First-principles data

With r²SCAN, we obtain for the Mg-Zr-Au-Ag compound MgZrAuAg (space group F-43m) a min. optical phonon freq. at Γ (imag. as negative) of 81.49 cm^-1.
Calculations on HgZnAu4Cd2Ba2 (space group C222) with GGA-PBEsol yield a polycrystalline shear modulus in the Voigt-Reuss-Hill approximation of 15.21 GPa, an aggregate Young's modulus Y (VRH) of 42.23 GPa, a νH of 0.388, a longitudinal wave velocity of the polycrystalline aggregate of 2.796 km/s, a polycrystalline transverse sound velocity of 1.196 km/s and a Debye temperature ΘD from the average sound velocity of 139.0 K.
Calculations on Ni4CaS4O4 (space group C2/m) with GGA-PBEsol yield a polycrystalline transverse sound velocity of 2.750 km/s and a Debye temperature ΘD from the average sound velocity of 389.3 K.
With HSE, we obtain for the Cr-Al compound Cr5Al (space group P4/mmm) (remark: doubtful: it includes the strain energy of another functional's geometry) a heat of formation of 0.00 eV per atom.
Calculations on the strontium titanium tin oxide Sr3Ti2SnO9 (space group P-3m1) (-1.2% uniaxial strain parallel to [11-20]) with r²SCAN yield a volume of 12.3 Å^3/atom.
Calculations on orthorhombic AgCNS with r²SCAN yield a volume of 20.2 Å^3/atom. In the lab, it shows a volume of 20.16 Å³/atom (diffraction).
Calculations on the Ti-Hf-Ni compound TiHfNi (space group Fmmm) with GGA-PBEsol (remark: without LO-TO splitting) yield a highest phonon wavenumber at q = 0 (without LO–TO splitting) of 263 cm^-1.
With GGA-PBEsol, we obtain for SrPtZn (space group P63/mmc) a volume of 22.8 Å^3/atom.
Calculations on AlIn3N2Sb2 (space group Pm) with r²SCAN yield a mean nearest-neighbour (NN) distance of nitrogen for a coordination number of 4 of 2.091 angstrom.
Calculations on TiHfSi2S8 (space group I-4m2) with GGA-PBEsol yield a heat of formation of -0.95 eV per atom.
With PET-OMat-S (machine-learned potential), we obtain for the niobium vanadium nitride Nb5VN3 (space group Cm) a volume of 13.3 Å^3/atom.
Calculations on the Ti-Ir compound TiIr7 (space group Fm-3m) ((001) plane strained biaxially by -1%) with r2SCAN+SOC yield a DOS near EF (about ±0.2 eV) of 0.611 states/eV per atom, an energy relative to the unstrained structure of 5.725 meV atom⁻¹ and a half-trace of the in-plane stress tensor (compression negative) of -6.588 GPa.
With DFT-LDA, we obtain for SbTe3Se2 (space group Pm) a volume of 28.1 Å^3/atom.
Calculations on Cd3Hg3SeTe5 (space group Pmm2) with GGA-PBEsol (remark: without LO-TO splitting) yield a highest phonon wavenumber at q = 0 (without LO–TO splitting) of 166 cm^-1.
Calculations on V4Ta2C3N3 (space group P3m1) with HSE yield a theoretical band gap Eg of 0.00 eV.
Calculations on ordered PbSe0.75S0.25 (space group Cm) with GGA-PBEsol (remark: doubtful) yield a volume of 35.6 Å^3/atom.
Calculations on the cesium vanadium phosphide CsVP2 (space group Fd-3m) with r2SCAN+D3(BJ)-ATM+SOC yield a DOS near EF (about ±0.2 eV) of 0.424 states/eV per atom.
With DFT-LDA, we obtain for Mo3Ta2NbC6 (space group P-3m1) (remark: doubtful: it includes the strain energy of another functional's geometry) a heat of formation of -0.28 eV per atom.
With r²SCAN, we obtain for K6OPo2 (space group P-3m1) an effective mass of electrons of 0.25 m_0.
With GGA-PBEsol, we obtain for the La-Pt-Al compound LaPt2Al (space group R-3m) (remark: without LO-TO splitting) a highest phonon wavenumber at q = 0 (without LO–TO splitting) of 319 cm^-1.
With HSE, we obtain for the calcium ruthenium iridium arsenide CaRuIrAs2 (space group I-4m2) a theoretical band gap Eg of 0.00 eV.
Calculations on KSr3Zn2 (space group P4mm) with GGA-PBEsol yield an elastic stiffness coefficient c33 of 23.30 GPa, an elastic stiffness coefficient c44 of 7.48 GPa, an intraband plasma frequency ωp (isotropic average) of 3.073 eV, a basal-plane Drude plasma energy ħω_p of 3.265 eV, an intraband plasma energy for polarisation parallel to the c axis of 2.646 eV and a directionally averaged resistivity–mean free path product of 21.68 10⁻¹⁶ Ω m².
With DFT-LDA, we obtain for the Li-Mo-Os-Al compound LiMoOsAl (space group F-43m) a volume of 13.4 Å^3/atom.
Calculations on Sn5SSe2Te2 (space group R-3m) with PET-OMat-S (machine-learned potential) yield a heat of formation of -0.37 eV per atom.